Computed values

MnP-type zirconium monotelluride [Pnma, #62], sheared by +4.5% between the [010] and [001] axes / HSE / calculated E_gap: 0.00 eV
Ruddlesden-Popper barium orthostannate, external pressure of 3 GPa / AM05 (remark: doubtful) / orientationally averaged effective hole mass (harmonic average): 1.667 m_0
Nd₂InNO₃ [I4mm, #107] / GGA-PBEsol / D_calc: 7.583 g cm⁻³ / average nearest-neighbor distance ⟨dNN⟩: 2.119 Å / a: 3.835 Å / lattice constant c: 13.86 Å / average In-site bond length (6 nearest neighbors): 2.231 Å
cadmium zirconate [Pnma, #62], external pressure of 20 GPa / PET-OMAD-S (machine-learned potential) / volume per atom: 11.4 Å³/atom
Sr₂HgAsSb [Cmc2₁, #36] / PET-OMAD-S (machine-learned potential) / volume per atom: 30.1 Å³/atom
Hf₆CdBi₂ [P6̄2m, #189] / r²SCAN / volume per atom: 22.6 Å³/atom
BeMn₃Te₄ [P4̄m2, #115], ε_[110] = +2.25%, uniaxial / HSE / max. atomic spin moment ms: 4.472 μ_B
silver aluminum disulfide [P3m1, #156], sheared by +1.5% between the [11̄00] and [0001] axes / DD-RSH-CAM / calculated E_gap: 2.99 eV [measured: unstrained AgAlS2 (I-42d): band gap 3.13 eV (single crystal, room-temperature gap)]